{"formula": "Sr2LuFeO5", "sg": "Ima2", "xc": "PBE+U", "volume [Å³ per atom]": 15.5}
{"formula": "PbSi4C3Ge2", "sg": "R3m", "case": "4 GPa", "xc": "r2SCAN+rVV10", "volume [Å³ per atom]": 14.6}
{"formula": "GeSiN2O", "sg": "Cc", "xc": "DFT-PBEsol", "volume [Å³ per atom]": 12.9}
{"formula": "Ga2AlN3", "sg": "P3m1", "case": "[11-20] axis strained uniaxially by -3%", "xc": "DFT-PBEsol", "volume [Å³ per atom]": 10.9}
{"formula": "β-Si3N4", "sg": "P63/m", "xc": "DFT-r2SCAN", "volume [Å³ per atom]": 10.4, "experiment": "volume 10.40 Å³/atom (295 K, diffraction)"}
{"formula": "Mg3P2", "sg": "P-3m1", "xc": "PET-MAD-S 1.6 (machine-learned potential)", "volume [Å³ per atom]": 19.4, "experiment": "Mg3P2 (Pn-3m): volume 20.75 Å³/atom (diffraction)"}
{"formula": "CeCuSnH", "sg": "P-3m1", "xc": "SevenNet-l3i5+D3(BJ) (machine-learned potential)", "volume [Å³ per atom]": 17.3}
{"formula": "Cd2OSe", "sg": "R-3m", "xc": "SevenNet-0 (machine-learned potential)", "volume [Å³ per atom]": 18.0}
{"formula": "AlBN2", "sg": "Amm2", "xc": "PBE+D3(BJ)", "volume [Å³ per atom]": 11.6}
{"formula": "ilmenite-type CoTiO3", "xc": "PET-OMat-S (machine-learned potential)", "volume [Å³ per atom]": 10.5, "experiment": "volume 10.31 Å³/atom (diffraction)"}
{"formula": "ordered Sn0.25Ge0.25Si0.5O2", "sg": "Cmm2", "case": "-1% biaxial strain parallel to (001)", "xc": "LAK", "volume [Å³ per atom]": 9.2}
{"formula": "cubic SrSnO3", "sg": "Pm-3m", "case": "10 GPa", "xc": "rigid-ion Morse (force field)", "volume [Å³ per atom]": 12.7, "experiment": "SrSnO3 (Pnma) at ambient pressure: volume 13.13 Å³/atom (diffraction)"}
{"formula": "Ni3Sn2Sb2", "sg": "C2/m", "case": "-3% uniaxial strain along [001]", "xc": "MACE-MPA-0 (machine-learned potential)", "volume [Å³ per atom]": 18.3}
{"formula": "KSrCO3F", "sg": "P-6m2", "case": "+1.5% uniaxial strain along [0001]", "xc": "CHGNet 0.3.0 (machine-learned potential)", "volume [Å³ per atom]": 16.8, "experiment": "unstrained KSrCO3F (P-6m2): volume 16.07 Å³/atom (293 K, diffraction)"}
{"formula": "Zn6S5Se", "sg": "P3m1", "case": "-0.75% biaxial strain parallel to (0001)", "xc": "Stillinger-Weber (force field)", "volume [Å³ per atom]": 20.2}
{"formula": "NaLaTi2O6", "sg": "Fm-3m", "case": "3 GPa", "xc": "SevenNet-0 (machine-learned potential)", "volume [Å³ per atom]": 11.7}
{"formula": "In7BAs8", "sg": "Pmm2", "xc": "GFN1-xTB (tight binding)", "volume [Å³ per atom]": 25.1}
{"formula": "NiAs-type MoN", "sg": "P63/mmc", "case": "[0001] axis strained uniaxially by +0.75%", "xc": "DFT-PBE", "volume [Å³ per atom]": 10.1, "experiment": "unstrained MoN (P63mc): volume 10.01 Å³/atom (diffraction)"}
{"formula": "Cu3Co3O8", "sg": "R-3m", "xc": "DFT-PBEsol", "volume [Å³ per atom]": 9.5}
{"formula": "demicheleite-(Br) (BiSBr)", "case": "-1.5% biaxial strain parallel to (100)", "xc": "PBE+D3", "volume [Å³ per atom]": 27.4, "experiment": "unstrained BiSBr (Pnma): volume 26.00 Å³/atom (diffraction)"}
{"formula": "ordered AlP0.25As0.75", "sg": "Cm", "xc": "DFT (LDA)", "volume [Å³ per atom]": 21.9}
{"formula": "Sc5AlN6", "sg": "C2/m", "xc": "DFT-r2SCAN", "volume [Å³ per atom]": 11.0}
{"formula": "CuAg2TeS3I", "sg": "Cm", "xc": "DFT-PBEsol", "volume [Å³ per atom]": 23.6}
{"formula": "TiCo2Ta", "sg": "P4/mmm", "xc": "MACE-MPA-0 (machine-learned potential)", "remark": "not the ground state", "volume [Å³ per atom]": 13.9}
{"formula": "Li2Be2GeS", "sg": "P4mm", "xc": "DFT (LDA)", "volume [Å³ per atom]": 13.2}
{"formula": "Au", "case": "6 GPa", "xc": "PW91", "volume [Å³ per atom]": 17.5, "experiment": "Au (Fm-3m) at ambient pressure: volume 16.88 Å³/atom (293 K, diffraction)"}
{"formula": "rh-In2O3", "xc": "LAK", "volume [Å³ per atom]": 13.1, "experiment": "volume 12.61 Å³/atom (diffraction)"}
{"formula": "L12 LuGa3", "xc": "LAK", "volume [Å³ per atom]": 18.8, "experiment": "volume 18.11 Å³/atom (diffraction)"}
{"formula": "LiBiO2", "sg": "P4mm", "xc": "rev-vdW-DF2", "volume [Å³ per atom]": 14.1, "experiment": "LiBiO2 (Ibam): volume 14.51 Å³/atom (diffraction)"}
{"formula": "ordered KAgSe0.5Te0.5", "sg": "P4mm", "case": "[001] axis strained uniaxially by +2.4%", "xc": "PET-OMat-S+D3(BJ) (machine-learned potential)", "volume [Å³ per atom]": 27.4}
{"formula": "ordered AgGa0.5Al0.5S2", "sg": "I-4", "case": "+1.6% biaxial strain parallel to (001)", "xc": "WC", "volume [Å³ per atom]": 21.2}
{"formula": "A15 Ti3Ir", "sg": "Pm-3n", "case": "-3% biaxial strain parallel to (111)", "xc": "DFT-r2SCAN", "volume [Å³ per atom]": 15.3, "experiment": "unstrained Ti3Ir (Pm-3n): volume 15.64 Å³/atom (diffraction)"}